DFT results

Calculations on chalcopyrite zinc germanium arsenide (2 GPa) with DFT (LDA) yield a lowest zone-centre optic mode frequency (negative when imaginary) of 65.44 cm⁻¹. With DFT-PBEsol, we obtain for BaCdSe2 (barium cadmium selenide) (P63/mmc, hexagonal) an enthalpy of formation of -1.20 eV per atom. Calculations on the Al-Mo compound AlMo5 (Cmmm, orthorhombic) with EAM (force field) (remark: without LO-TO splitting) yield a top zone-centre optical mode of 301 cm⁻¹. With PET-OMat-S (machine-learned potential), we obtain for Mo2Ge3 (molybdenum germanide) (I4/mmm, tetragonal) (remark: without LO-TO splitting) a top zone-centre optical mode of 211 cm⁻¹. With r2SCAN-L, we obtain for the Mg-Nb-Cu compound MgNbCu4 (F-43m, cubic) (keeping the MgZrCu4 lattice) an electronic density of states near the Fermi level (within about 0.2 eV) of 0.859 states/eV per atom. Calculations on the Al-Ru-Cu compound Al2RuCu (Fm-3m, cubic) (keeping the Ti2RuCu lattice) with BEEF-vdW yield a lowest zone-centre optic mode frequency (negative when imaginary) of 112.6 cm⁻¹. With DFT-PBEsol, we obtain for In2CoNiSb2 (R3m) (+1% biaxial strain in the (10-10) plane) a lowest zone-centre optic mode frequency (negative when imaginary) of 74.88 cm⁻¹. Calculations on the Ag-Al compound AgAl4 (I4/m, tetragonal) with SevenNet-0 (machine-learned potential) yield an enthalpy of formation of 0.02 eV per atom. With DFT (r2SCAN), we obtain for the Cu-Pd-Ag compound CuPdAg4 (Pmmm, orthorhombic) (remark: without LO-TO splitting) a top zone-centre optical mode of 187 cm⁻¹. With DFT (r2SCAN), we obtain for SrAgSi3 (strontium silver silicide) (I4mm, tetragonal) ((110) biaxial strain, ε∥ = +2.4%, ε⊥ = 0) a lowest zone-centre optic mode frequency (negative when imaginary) of 89.88 cm⁻¹. Calculations on Si2Sb2TeSe5 (P1, triclinic) with r2SCAN+D3(BJ) yield an average electron effective mass of 0.18 m₀. With DFT (r2SCAN), we obtain for TaHfInC (tantalum hafnium indium carbide) (P-6m2, hexagonal) a volume of 16.4 A^3/atom. With MS-B86bl, we obtain for HgPb4S3Se2 (R3m, rhombohedral) (remark: doubtful) an average electron effective mass of 0.20 m₀. Calculations on PbLu2O4 (lead lutetium oxide) (Cmcm, orthorhombic) with MACE-MPA-0 (machine-learned potential) yield a highest Gamma-point phonon wavenumber of the calculated cell of 520.1 cm⁻¹. Calculations on ZrHf3Ge4Sb4 (I4mm, tetragonal) (3 GPa) with DFT (r2SCAN) yield a lowest zone-centre optic mode frequency (negative when imaginary) of 91.64 cm⁻¹. With HSE06+D3(BJ), we obtain for TaNb2S6 (tantalum niobium sulfide) (Cm, monoclinic) a volume of 18.1 A^3/atom. Calculations on bismuthinite (bismuth sulfide) (Pnma, orthorhombic) (+0.75% (100) biaxial strain) with rVV10 yield a volume of 26.2 A^3/atom. In experiments on unstrained Bi2S3 (Pnma), the volume is 25.35 Å³/atom (diffraction). With DFT-PBEsol, we obtain for Mg4SnSb (magnesium tin antimonide) (P4/mmm, tetragonal) a lowest zone-centre optic mode frequency (negative when imaginary) of 71.13 cm⁻¹, a phonon contribution to the basal-plane electrical resistivity at room temperature of 24.47 uOhm cm, a phonon contribution to the c-axis resistivity at room temperature of 24.28 uOhm cm, a λep of 0.468 and a 300 K electron mean free path of 6.891 nm. With DFT-PBEsol, we obtain for zircon lutetium orthovanadate (+0.8% (001) biaxial strain) a lowest zone-centre optic mode frequency (negative when imaginary) of 103.3 cm⁻¹. With DFT-PBEsol, we obtain for Tl4GeSb2Te (I-42m) (remark: metallic, and in good metals electrons carry most of the heat; the lattice part leaves out scattering by electrons, so may be too high) a lowest zone-centre optic mode frequency (negative when imaginary) of 18.45 cm⁻¹, an average κL at room temperature of 1.663 W/m·K, a κL perpendicular to c at room temperature of 1.784 W/m·K, a lattice thermal conductivity parallel to c (300 K) of 1.420 W/m·K and a directionally averaged lattice thermal conductivity at room temperature without isotope scattering of 1.664 W/m·K. Calculations on Sc3SeS2 (Immm) with DFT-PBEsol yield an enthalpy of formation of -1.90 eV per atom. Calculations on Ga4P2AsSb (P3m1) (-1% uniaxial strain along [1-100]) with SG4 yield a lowest zone-centre optic mode frequency (negative when imaginary) of 38.00 cm⁻¹. With hybrid DFT (HSE06), we obtain for the Ba-Sr-Sn compound Ba3SrSn8 (Pmn21, orthorhombic) an enthalpy of formation of -0.58 eV per atom. Calculations on the Ru-Pt compound RuPt5 (C2/m, monoclinic) with DFT-PBEsol yield an incompressibility of 298 GPa.